Task: estimate the BEEF-vdW result for PbZnSeTe (R3m).
Answer: directionally averaged hole effective mass (harmonic mean) 0.341 m_0

Task: estimate the r2SCAN result for monoclinic ordered CuGaS0.5Te1.5 (C2, No. 5) ((001) biaxial strain, ε = +2%).
Answer: strain energy per atom 6.029 meV per atom and mean biaxial stress (tension positive) 1.900 GPa

Q: What does rSCAN give for AlN (R3m)?
A: The calculated direct band gap is 4.935 eV.
As measured, AlN (F-43m) has a smallest direct gap of 5.93 eV (film, spectroscopic ellipsometry).

Q: What does PBEsol give for hexagonal PtBaAs (P-6m2, No. 187) (remark: without LO-TO splitting)?
A: The highest Γ-point phonon frequency is 200 cm⁻¹.

Task: estimate the PBEsol result for rhombohedral potassium metaniobate (R3m, No. 160) ((11-20) biaxial strain, ε = -1%) (remark: without LO-TO splitting).
Answer: highest Γ-point phonon frequency 563 cm⁻¹
Experiment gives unstrained KNbO3 (R3m) a highest zone-centre phonon of 600 cm⁻¹ (A1(TO) frequency).

Q: What does r2SCAN give for NbTaV (Imma)?
A: The density of states within about 0.2 eV of the Fermi energy is 1.258 states/eV per atom.

Task: estimate the LDA result for beta-PbO2 (P42/mnm) (+1.2% biaxial strain in the (100) plane) (remark: without LO-TO splitting).
Answer: highest Γ-point phonon frequency 632 cm⁻¹
Measurements on unstrained PbO2 (P42/mnm) find a highest zone-centre phonon of 653 cm⁻¹ (Raman).

Q: What does r2SCAN give for orthorhombic GaB4As4Sb (Imm2, No. 44) (at the lattice parameters of GaB4P4Sb)?
A: The mean nearest-neighbour distance is 2.072 Å and the average As-site bond length (first coordination sphere) is 2.038 Å.